First-principles data

## vacancy-ordered double perovskite SnCs2Cl6
PET-MAD-S 1.6 (machine-learned potential) results
volume per atom: 31.9 Å³ per atom
expt.: volume 30.97 Å³/atom (diffraction)

## W2Mo [I4/mmm], (001) surface, 9.5 Å film
PET-OMat-S (machine-learned potential) results
E_surf: 3.88 J/m^2

## HfGeSi4N8 [I-4]
r²SCAN results
remark: doubtful: it includes the strain energy of another functional's geometry
ΔEf: -1.07 eV/atom

## Hf3S4Se2, V substituting for Hf (next to 5 S and 1 Se) in a sheet, 1 in 9
GGA-PBEsol results
remark: doubtful: the moment doesn't fit the electron count, so bands are partly filled on this k-mesh
total spin magnetic moment of the cell: 1.5 μB
largest single-site spin moment (m_max): 1.149 μB

## AlGa3P2As2 [Pm]
GGA-PBEsol results
remark: doubtful
average high-frequency dielectric constant: 10.98
long-wavelength index of refraction (isotropic average): 3.314

## (100) ordered Zr0.5Hf0.5O2 surface [I-4m2, no. 119], 8.0 Å film
GGA-PBE results
E_surf: 0.91 J/m^2

## Ag3Ga [R-3m]
PET-MAD-S 1.6 (machine-learned potential) results
volume per atom: 17.0 Å³ per atom

## TiSi2C3 [P63mc], N substituting for C (next to 4 Si), 16.7% N
r²SCAN results
a: 3.115 Å
lattice constant c: 15.83 Å
⟨dNN⟩ (dopant site, 4-fold coordination): 1.932 Å
lattice volume change on a per-atom basis: -1.390 %

## BiRb3, (0001) surface slab, about 12 Å thick, with K for the outermost Rb
LDA results
electron affinity (EA): 2.50 eV

## Mg2AsI [R3m, no. 160], neutral As-site vacancy (V_As), 28-atom cell, from the pure elements
LAK results
remark: doubtful: it includes the strain energy of another functional's geometry
energy of formation: 3.06 eV

## baddeleyite (ZrO2), (010) facet, 5.2 Å film
GGA-PBE results
ionization potential: 3.88 eV

## ZnO [F-43m, no. 216]
GGA-PBEsol results
a: 4.559 Å
D_calc: 5.704 g/cm3
mean NN distance: 1.974 Å
mean separation ⟨d⟩ between oxygen and its 4 closest neighbors: 1.974 Å
expt.: a = 4.47 Å (zinc-blende); ZnO (hexagonal, P63mc): density 5606 kg/m³ (293 K)

## NiPd2IrGe2 [P4/nmm, no. 129]
GGA-PBE results
remark: doubtful: it includes the strain energy of another functional's geometry
ΔEf: -0.26 eV/atom

## InGa2AlSe6 [R3], neutral Ga vacancy (site 1 of 2), 30-atom cell
GGA-PBEsol results
remark: doubtful
density of electronic states g(E) within roughly 0.4 eV on either side of the Fermi level: 0.415 states/eV per atom

## ordered Ga0.5Al0.5N [Cm, no. 8], Al-site Cd (Cd_Al) (site 2 of 3), 1 in 9
PET-OMat-S (machine-learned potential) results
ΔE_sub: 5.13 eV

## YNbO4 [P2/c], Ti substituting for Nb, 1 in 4
RPBE results
remark: doubtful: it includes the strain energy of another functional's geometry
ΔE_sub: 1.52 eV

## (010) orthorhombic PtSi surface [Pnma, no. 62], 5.4 Å film
r²SCAN results
workfunction: 4.87 eV
expt.: PtSi (Pnma): work function 5.4 eV (300 K)

## Li2AgSn2, (001) film, about 10 Å thick (on the ordered crystal's own axes), with Zn for the outermost Li
GGA-PBEsol results
workfunction: 4.47 eV

## MoN [P6_3/mmc, no. 194], Mo-site Mn (Mn_Mo) (site 1 of 2), 6.25% Mn
GGA-PBEsol results
density of electronic states g(E) within roughly 0.4 eV on either side of the Fermi level: 0.425 states/eV per atom
DOS spin polarization near EF: 12.73 %
total spin magnetic moment of the cell: 2.771 μB
largest single-site spin moment (m_max): 2.728 μB

## TlGaSe2 [I4/mcm], (100) surface, 3.9 Å film
HSE06@PBE results
calculated direct gap Eg,dir: 1.539 eV

## AlN [F-43m], (110) surface, 15.5 Å film
LAK results
electron affinity (EA): 2.55 eV
expt.: AlN (wurtzite, P63mc): electron affinity 1.9 eV (298 K)

## AcH2 [Fm-3m], (111) surface, 6.7 Å film
LDA+SOC results
remark: doubtful
density of electronic states g(E) within roughly 0.2 eV on either side of the Fermi level: 0.613 states/eV per atom

## (10-10) hexagonal GaInO3 surface, 5.8 Å film
GGA-PBEsol results
electron affinity (EA): 5.04 eV

## ordered Ba2AlTa0.5Nb0.5O6 [I4/mmm, no. 139]
GGA-PBE results
remark: doubtful
mh* (harmonic average over directions): 1.512 mₑ

## Sn2NiFe [P6/mmm, no. 191]
MACE-MPA-0 (machine-learned potential) results
Hill-averaged shear modulus GH: 52.34 GPa
Young's modulus (Voigt–Reuss–Hill average): 134.7 GPa
elastic modulus C11: 181.4 GPa
elastic modulus C12: 86.73 GPa
elastic modulus C13: 53.71 GPa
elastic modulus C33: 196.0 GPa

## ordered Ge0.5Si0.5O2 [Pmn2_1, no. 31]
MACE-MPA-0 (machine-learned potential) results
ΔEf: -2.26 eV/atom

## zinc-blende Si0.5Ge0.5, neutral interstitial Ge (Ge_i), 54-atom cell
HSE results
remark: doubtful
total spin magnetic moment of the cell: 2 μB

## Al4InGa3N8 [P-4]
GGA-PBE results
D_calc: 4.846 g/cm3
mean NN distance: 1.935 Å
a: 4.538 Å
lattice constant c: 9.052 Å
mean separation ⟨d⟩ between indium and its 4 closest neighbors: 2.137 Å
mean separation ⟨d⟩ between aluminum and its 4 closest neighbors: 1.907 Å

## (100) ordered Ga0.5Al0.5As surface [C2, no. 5], 20.3 Å film
LDA results
electron affinity (EA): 4.21 eV

## TiZnSb2 [R3m, no. 160], atomically thin sheet, 1 layer
PET-OMat-S+D3(BJ) (machine-learned potential) results
ΔEf: 0.16 eV/atom

## Janus PtSSe [P3m1, no. 156], atomically thin sheet, 1 layer
GGA-PBE results
remark: doubtful
electron affinity (EA): 4.07 eV

## ordered In0.75Ga0.25Te0.875S0.125 [Amm2, no. 38]
MACE-MPA-0 (machine-learned potential) results
volume per atom: 32.0 Å³ per atom